Within HSE06 hybrid DFT, NaLi₂Sb (sodium lithium antimonide) (space group Fm3̄m, #225) is found to have a calculated band gap of 1.23 eV.
Cu3Se2F2 (space group P21/c) was studied in HSE06 hybrid DFT, where its calculated band gap equals 0.73 eV.
Mg₃CuAg₄ intermetallic (space group I4/mmm, #139) was studied in r2SCAN meta-GGA, where its calculated band gap equals 0.00 eV.
Within r2SCAN meta-GGA, Ca₂Pd₅Zn₂Bi intermetallic (space group P4/mbm, #127) is found to have a calculated band gap of 0.00 eV.
Sr₃WO₆ (strontium tungsten oxide) (space group C2/m, #12) was studied in GW (G0W0@r2SCAN), where its calculated band gap equals 4.97 eV.
Within HSE06 hybrid DFT, KPmO₂ (potassium promethium oxide) (space group R3̄m, #166) (remark: 4f levels left out) is found to have a calculated band gap of 5.21 eV.
Cs₃ThF₇ (cesium thorium fluoride) (space group Cm, #8) was studied in HSE06 hybrid DFT, where its calculated band gap equals 7.83 eV.
Within HSE06 hybrid DFT, NaInHfF6 (space group P-31c) is found to have a calculated band gap of 5.30 eV.
Li₂PbGeSe₄ (space group I4̄2m, #121) was studied in HSE06 hybrid DFT, where its calculated band gap equals 2.37 eV.
Within HSE06 hybrid DFT, Mg₄B₆O₁₂S (space group I4̄3m, #217) is found to have a calculated band gap of 7.29 eV.
Within GW (G0W0@r2SCAN), ordered In₀.₅Ga₀.₅N (space group I4̄2d, #122) is found to have a calculated band gap of 1.49 eV. As measured, In0.5Ga0.5N (alloy, wurtzite, P63mc) has a band gap of 1.75 eV (film, 295 K, optical absorption).
Within HSE06 hybrid DFT, Hg2TcF5 (space group C2/m) is found to have a calculated band gap of 0.00 eV.